DFT results

According to PBEsol, TiTaAgAl₅ [P4/mmm, no. 123] has an average volume per atom of 16.0 Å3/atom.
At the r2SCAN level, LiO [P-62m, no. 189] shows a directionally averaged lattice thermal conductivity κL at 300 K of 8.498 W m⁻¹ K⁻¹, an in-plane (⊥ c) lattice thermal conductivity at 300 K of 7.648 W m⁻¹ K⁻¹, a c-axis lattice thermal conductivity at 300 K of 10.20 W m⁻¹ K⁻¹ and a lattice thermal conductivity (κxx + κyy + κzz)/3 at 300 K with one isotope per element of 8.542 W m⁻¹ K⁻¹.
At the LAK level, Ta₂CrIr [P4/mmm, no. 123] shows a near-Fermi-level density of states (DOS, window half-width ≈ 0.2 eV) of 0.616 states/eV per atom and an average Fermi velocity of 4.194 10⁵ m/s.
According to PET-OMat-S (machine-learned potential), Ge7SSe5Te [R3m] has a stiffness matrix element C44 of 26.96 GPa, a Poisson's ratio (Voigt–Reuss–Hill average) of 0.256, a longitudinal wave velocity of the polycrystalline aggregate of 3.423 km/s, a S-wave velocity of the polycrystalline material of 1.960 km/s and a Debye temperature derived from elastic moduli of 224.2 K.
At the HSE06 level, rutile IrO₂ (+1% axial strain in the [100] direction) (remark: without LO-TO splitting) shows a top zone-centre optical mode of 767 cm-1. When unstrained IrO2 (rutile, P42/mnm) is measured, the highest zone-centre phonon is 752 cm⁻¹ (A1g, highest of Raman-active modes only, Raman scattering).
At the rVV10 level, MgAu₂F₈ [C2/m, no. 12] ((001)-plane biaxial strain: -4.5%, cell clamped out of plane) (remark: without LO-TO splitting) shows a top zone-centre optical mode of 635 cm-1.
At the PBEsol level, PdNi8 [I4/mmm] shows a lowest optical-branch frequency at the BZ center (negative for an imaginary mode) of 157.7 cm-1.
At the LDA level, Ge2Bi2S5 [P-3m1] (remark: without LO-TO splitting) shows a top zone-centre optical mode of 276 cm-1.
At the r2SCAN level, AcHgO6I [P312] shows a lattice parameter a of 5.644 Å, a unit-cell edge length c of 5.122 Å, a mass per unit volume of 7.644 g/cm³, an average nearest-neighbor distance of 2.011 Å, a shortest Hg–X distance (X in the first shell) of 2.347 Å and a maximum first-shell bond length around mercury of 2.347 Å.
At the PET-OMat-S (machine-learned potential) level, Ba₃SrAg₄Se₆ [Cm, no. 8] (-1% (100) biaxial strain) shows a lowest optical-branch frequency at the BZ center (negative for an imaginary mode) of 35.84 cm-1.
According to r2SCAN+rVV10, TiNiPd₂ [P4/mmm, no. 123] (P = 9 GPa) has a near-Fermi-level density of states (DOS, window half-width ≈ 0.2 eV) of 0.383 states/eV per atom and an average Fermi velocity of 2.497 10⁵ m/s.
According to HISS, Nb₂N [R-3m, no. 166] has a near-Fermi-level density of states (DOS, window half-width ≈ 0.2 eV) of 0.471 states/eV per atom and an average Fermi velocity of 5.268 10⁵ m/s.
According to HSEsol, HfNb₂Mo₃ [Cmmm, no. 65] has a near-Fermi-level density of states (DOS, window half-width ≈ 0.2 eV) of 0.711 states/eV per atom.
At the MACE-MPA-0 (machine-learned potential) level, ScAgSSe [Cm, no. 8] (-3% (010) biaxial strain) shows an average volume per atom of 20.4 Å3/atom.
At the MACE-MPA-0 (machine-learned potential) level, SrZn₃O₄ [Pm-3m, no. 221] shows an average volume per atom of 12.3 Å3/atom.
At the r2SCAN0 level, CsLi2AsBr6 [R-3] shows a computed direct band gap of 4.848 eV.
According to DSH, CsLiCdS₂ [I-4m2, no. 119] has a computed direct band gap of 3.950 eV.
At the DD-RSH-CAM level, Bi4Se3O4 [Amm2] shows a computed direct band gap of 1.597 eV.
According to r2SCAN, Rb5NaSOTe [P4mm] (remark: without LO-TO splitting) has a top zone-centre optical mode of 427 cm-1.
According to r2SCAN+D3(BJ), CuAgAl2C2O2Cl8 [P1] (+1.5% uniaxial strain along [010]) has a lowest optical-branch frequency at the BZ center (negative for an imaginary mode) of 28.13 cm-1.
At the r2SCAN level, CaTe [P63/mmc] shows an average volume per atom of 40.0 Å3/atom. In the lab, CaTe (Fm-3m) shows a volume of 31.93 Å³/atom (diffraction).
At the SevenNet-l3i5+D3(BJ) (machine-learned potential) level, Cs₃RbAuI₂Cl [Pm, no. 6] shows a ΔHf of -1.45 eV per atom.
At the HSE06+BSE level, K₄SeSO₆ [P3m1, no. 156] ((0001)-plane biaxial strain: -3%, cell clamped out of plane) shows a ground-state direct-exciton binding energy of 2.028 eV, an energy of the lowest optically active exciton of 4.242 eV and a refractive index at 589 nm including excitonic effects of 1.746.
At the OFR2 level, Ga₂PN [P4/mmm, no. 123] ((001)-plane biaxial strain: +2.4%, cell clamped out of plane) shows a near-Fermi-level density of states (DOS, window half-width ≈ 0.2 eV) of 0.480 states/eV per atom, an average Fermi velocity of 5.016 10⁵ m/s, a strain energy of 12.56 meV/atom and a ⟨σ∥⟩ (tension positive) of 6.288 GPa.
At the MACE-MPA-0 (machine-learned potential) level, Hg₂GeSiSb₄ [I-4, no. 82] shows a Voigt–Reuss–Hill shear modulus of 11.94 GPa, an isotropic Young's modulus in the Voigt–Reuss–Hill (VRH) scheme of 32.46 GPa, a stiffness matrix element C11 of 55.27 GPa, a stiffness matrix element C12 of 37.05 GPa, a stiffness matrix element C13 of 32.75 GPa and a stiffness matrix element C33 of 39.61 GPa.
According to r2SCAN, GaAl₃BAs₅ [R3m, no. 160] (-0.75% (0001) biaxial strain) (remark: without LO-TO splitting) has a top zone-centre optical mode of 642 cm-1.
According to r2SCAN+D3(BJ), thortveitite-type In₂Ge₂O₇ [C2/m, no. 12] (+1.5% (001) biaxial strain) has an average volume per atom of 13.1 Å3/atom. Experimentally, unstrained In2Ge2O7 (C2/m) has a volume of 12.73 Å³/atom (300 K, diffraction).
At the rSCAN level, LiYCu4 [F-43m] shows an average volume per atom of 14.9 Å3/atom.
At the PBEsol level, Ta4AgPd5 [Cmmm] shows a compression modulus of 206 GPa.
At the r2SCAN level, Na₂AcLuS₄ [P2/m, no. 10] (remark: doubtful) shows an average electron effective mass of 0.55 m_0.
At the BEEF-vdW level, Cs2AgAuTe2 [P-6m2] shows an average volume per atom of 39.9 Å3/atom.
According to vdW-DF3-opt2, Sn2TiS2Se4 [P3m1] has an average volume per atom of 23.7 Å3/atom.